DFT results

daubréelite (FeCr$_{2}$S$_{4}$) was studied in revPBE, where its cell volume per atom equals 17.9 Å³ per atom. As measured, FeCr2S4 (Fd-3m) has a volume of 17.83 Å³/atom (diffraction).
zinc-blende CuBr was studied in HSE06, where its theoretical VBM–CBM gap equals 2.16 eV. Experiment gives it a band gap of 3.07 eV (zinc blende, 0 K, direct).
gray As (R-3m) was studied in revTPSS, Reuss's bound, as under hydrostatic pressure, where its bulk modulus K equals 37 GPa. In the lab, As (R-3m) shows a bulk modulus of 59 GPa.
HoAu$_{2}$ (I4/mmm, #139) (at the r2SCAN geometry) was studied in RPA, where its formation enthalpy equals -0.90 eV per atom.
Within r2SCAN, hexagonal Pd$_{2}$Ge is found to have a formation enthalpy of -0.52 eV per atom.
Within vdW-DF2, La5Si3 (I4/mcm) is found to have a total magnetic moment per atom of 0.00 μB per atom.
Within B3LYP, BaGd$_{2}$CuO$_{5}$ (Pnma, #62) is found to have a spin moment per Gd atom of 6.88 Bohr magnetons and a spin moment per Cu atom of 0.67 Bohr magnetons.
spinel Ag$_{2}$WO$_{4}$ was studied in r2SCANh, where its theoretical smallest direct gap equals 3.03 eV. As measured, it has a band gap of 3.21 eV (powder, diffuse reflectance).
Within RPBE, B2 TlBr (remark: of the electrons alone, at long wavelengths) is found to have a real part of the refractive index of 2.22 and a double refraction of 0.000. As measured, TlBr (Pm-3m) has a refractive index of 2.418 (at 589 nm).
Within optB88-vdW, AlSb (F-43m, #216) (remark: without LO-TO splitting) is found to have a highest-frequency Γ mode without LO–TO splitting of 304 cm-1. When it is measured, the highest zone-centre phonon is 319 cm⁻¹ (infrared reststrahlen reflectivity).
Within r2SCAN+rVV10, KFeO$_{2}$ (Pbca, #61) (remark: in its own antiferromagnetic order) is found to have a total magnetic moment per atom of 0.00 μB per atom.
monoclinic TlGaSe$_{2}$ was studied in HSE06+D3 (remark: D3 may have made this false; it relaxed far from the starting structure), where its cell volume per atom equals 28.1 Å³ per atom. In the lab, TlGaSe2 (C2/c) shows a volume of 28.00 Å³/atom (diffraction).
Within optB86b-vdW, Sm4GaSbS9 (Aea2) (remark: 4f levels left out) is found to have a theoretical smallest direct gap of 2.17 eV. Measurements on Sm4GaSbS9 (Aea2) find a band gap of 2.23 eV (orthorhombic).
cubic Laves phase HoPt$_{2}$ was studied in PBEsol, where its formation enthalpy equals -1.12 eV per atom.
Within B3LYP, Sr$_{2}$ZnSn$_{2}$OS$_{6}$ (P-42$_{1}$m, #113) is found to have a lattice parameter a of 9.852 angstrom and a length of lattice vector c of 6.489 angstrom. In experiments on it, a = 9.664, c = 6.33 Å (tetragonal).
wurtz-kesterite Li$_{2}$ZnSnSe$_{4}$ was studied in BLYP, where its formation enthalpy equals -0.89 eV per atom.
Within revPBE+D3, Reuss's bound, as under hydrostatic pressure, BaMgF$_{4}$ (Cmc2$_{1}$, #36) is found to have a bulk modulus K of 52 GPa. When BaMgF4 (Cmc21) is measured, the bulk modulus is 60.65 GPa (orthorhombic, 293 K, adiabatic, Hill average of single-crystal constants, ultrasonic pulse).
Within vdW-DF3-opt2, hexagonal ReB$_{2}$ (P6$_{3}$/mmc, #194) is found to have a longitudinal velocity of sound of 7.50 km/s, a transverse elastic wave velocity of 4.67 km/s and a Debye temp. of 729 K. Measurements on it find a Debye temperature of 738 K (polycrystal, 300 K, from elastic constants, resonant ultrasound spectroscopy).
Within revTPSS, K$_{3}$B$_{6}$O$_{10}$Cl (R3m, #160) is found to have a cell volume per atom of 13.3 Å³ per atom. When it is measured, the volume is 12.91 Å³/atom (293 K, diffraction).
W$_{18}$O$_{49}$ (P2/m, #10) was studied in LDA, where its lattice parameter a equals 13.945 angstrom, its cell length b equals 3.765 angstrom, its length of lattice vector c equals 17.585 angstrom and its unit-cell angle β equals 110.57 °. In the lab, it shows a = 18.334, b = 3.786, c = 14.044 Å (diffraction structure determination, on the paper's own axes).
Ba2GdInSe5 (Cmc21) was studied in HSE06+D3, where its theoretical smallest direct gap equals 2.03 eV. Experiment gives Ba2GdInSe5 (Cmc21) a band gap of 2.24 eV (diffuse reflectance).
Within r2SCAN+D3, MoF5 (C2/m) (remark: D3 may have made this false) is found to have a lattice parameter a of 9.437 angstrom, a cell length b of 14.142 angstrom, a length of lattice vector c of 4.996 angstrom and a unit-cell angle β of 97.96 °. Experiment gives it a = 9.472, b = 14.12, c = 5.086 Å (single crystal, 100 K, single-crystal XRD, on the paper's own axes).
Within HSEsol, antifluorite Mg$_{2}$Pb is found to have a cell volume per atom of 26.0 Å³ per atom. In the lab, Mg2Pb (Fm-3m) shows a volume of 26.38 Å³/atom (293 K, diffraction).
Within HSEsol, chalcocyanite (CuSO$_{4}$) is found to have a theoretical smallest direct gap of 3.86 eV.
Within r2SCAN+rVV10, K$_{2}$Si$_{4}$O$_{9}$ wadeite is found to have an atomization energy per atom of 6.03 eV per atom.
TbFeO$_{3}$ (Pnma, #62) was studied in PBE0 (remark: 4f levels left out), where its theoretical VBM–CBM gap equals 4.39 eV.
3C-SiC (F-43m) was studied in HSE06+D3, where its isotropic shear modulus equals 207 GPa, its polycrystalline elastic modulus E equals 482 GPa, its ν$_{iso}$ equals 0.167, its c$_{11}$ equals 426 GPa, its c$_{12}$ equals 150 GPa and its c$_{13}$ equals 150 GPa. As measured, it has a shear modulus of 168.3 GPa (β, cubic), a Young's modulus of 448 GPa, a Poisson's ratio of 0.21 (beta, polycrystal, 298 K, CVD), a C11 of 390 GPa (cubic) and a C12 of 142 GPa (β, single crystal, 298 K).
Within LAK, InBr$_{3}$ (C2/m, #12) is found to have a lattice parameter a of 6.877 angstrom, a cell length b of 11.877 angstrom, a length of lattice vector c of 6.767 angstrom and a unit-cell angle β of 109.25 °. In the lab, it shows a = 6.646, b = 11.641, c = 6.633 Å (diffraction, on the paper's own axes).
Cu$_{2}$MgSiS$_{4}$ (Pmn2$_{1}$, #31) was studied in rev-vdW-DF2, where its formation enthalpy equals -0.77 eV per atom.
dimorphite (As$_{4}$S$_{3}$) was studied in PBEsol, where its c$_{33}$ equals 10.9 GPa, its c$_{44}$ equals 5.9 GPa and its c$_{66}$ equals 5.1 GPa.
C14 NbMn$_{2}$ was studied in vdW-DF2, where its lattice parameter a equals 4.905 angstrom and its length of lattice vector c equals 8.078 angstrom. Experimentally, it has a = 4.89, c = 7.997 Å (C14 Laves, MgZn2-type, 300 K, single crystal XRD).
Within PET-OMATPES (a learned potential that was trained on r2SCAN), at its own relaxed structure and not DFT's, Cr3Si-type V$_{3}$Ge is found to have a cell volume per atom of 13.3 Å³ per atom. When V3Ge (Pm-3n) is measured, the volume is 13.55 Å³/atom (diffraction).